Calculated properties

## Y4N2S3 [C2/m]
r²SCAN+rVV10 results
mean electron effective mass: 1.07 m_e

## K3WO3(PO4) [P3m1]
DFT-r2SCAN results
density: 3.77 g/cm³
energy above competing phases: 89 meV/atom
cohesive energy: 5.16 eV/atom

## GaSeBr [P3m1]
r²SCAN+rVV10 results
net magnetic moment: 0.00 μB/atom

## TiMoSn [Cmcm]
DFT-r2SCAN results
remark: the magnetic order is undecided
net magnetic moment: 0.07 μB/atom

## K2NiP2 [Cmcm]
DFT-r2SCAN results
net magnetic moment: 0.00 μB/atom

## cadmium titanate [R3c]
DFT-r2SCAN results
volume: 11.3 Å³/atom
observed: CdTiO3 (Pna21): volume 11.03 Å³/atom (diffraction)

## Ta2WMo [Fm-3m]
DFT-PBEsol results
net magnetic moment: 0.00 μB/atom

## Li2VO2N [Cmc21]
DFT-HSE06 results
computed least direct gap: 4.04 eV

## Sr2(CO3)(SeO3) [P21/m]
DFT-PBEsol results
formation energy: -2.15 eV/atom

## In3IBr2 [Cmcm]
DFT-HSE06 results
computed band gap: 1.31 eV

## Fe2P-type barium iodide
r²SCAN+rVV10 results
largest coupling of a longitudinal thickness vibration: 4.7 %
largest longitudinal piezoelectric strain coefficient: 22.0 pC/N
largest longitudinal piezoelectric stress coefficient: 0.43 C/m²
largest longitudinal piezoelectric voltage coefficient: 202.4 mV m/N
hydrostatic piezoelectric coefficient: 0.0 pC/N
largest piezoelectric shear coefficient: 43.9 pC/N

## Te6O11Cl2 [P21]
DFT-r2SCAN results
static dielectric constant: 16.9

## OsSeS [P213]
DFT-r2SCAN results
formation energy: -0.36 eV/atom

## RbAgZnS2 [P21/c]
r²SCAN+rVV10 results
net magnetic moment: 0.00 μB/atom

## CaMn2Pt3 [P6/mmm]
DFT-r2SCAN results
root-mean-square Fermi velocity: 4.63 10⁵ m/s
excess of the majority spin's squared plasma frequency over the minority's: 0.0 eV²

## Y3BiO6 [Ia-3]
r²SCAN, of the electrons alone, at long wavelengths results
refractive index: 2.087
birefringence: 0.000

## LiBaCl3 [Imma]
PBE0 results
volume: 24.2 Å³/atom

## LiLaBiSb [I4/mmm]
r²SCAN+rVV10 results
density: 7.22 g/cm³
energy above competing phases: 9 meV/atom
cohesive energy: 3.80 eV/atom
states at Fermi level: 0.17 per eV per atom

## Hf4Sn3B4 [P-6m2]
DFT-r2SCAN results
density: 10.74 g/cm³
cohesive energy: 6.15 eV/atom
states at Fermi level: 0.15 per eV per atom

## BaPb3SnS5 [R3m]
r²SCAN+rVV10 results
density: 6.36 g/cm³
energy above competing phases: 61 meV/atom
cohesive energy: 3.99 eV/atom

## Fe2VGa [Fm-3m]
DFT-r2SCAN results
computed band gap: 0.00 eV

## ZnCrF6 [R-3]
r²SCAN+U results
formation energy: -2.64 eV/atom

## LaIO4 [Pc]
r²SCAN+D4 results
remark: without LO-TO splitting
highest zone-center phonon frequency: 812 cm-1

## VMoO5(OH) [P1]
DFT-HSE06 results
computed least direct gap: 3.56 eV